Formula & Symmetry & Functional & Result & measured \\
\hline
Li3ScB2O6 & P1, #1 & r²SCAN & computed band gap 5.24 eV & - \\
Zn3LuK2Ge3 & P3m1, #156 & PBEsol & density 5.10 g/cm³; states at Fermi level 0.29 per eV per atom & - \\
RbZnSO4Cl & P2_1/c, #14 & r²SCAN & volume 18.3 Å³/atom & volume = 18.04 Å³/atom (diffraction) \\
TaH & Cccm, #66 & PBEsol & phonon-limited resistivity at 300 K 8.9 μΩ cm & - \\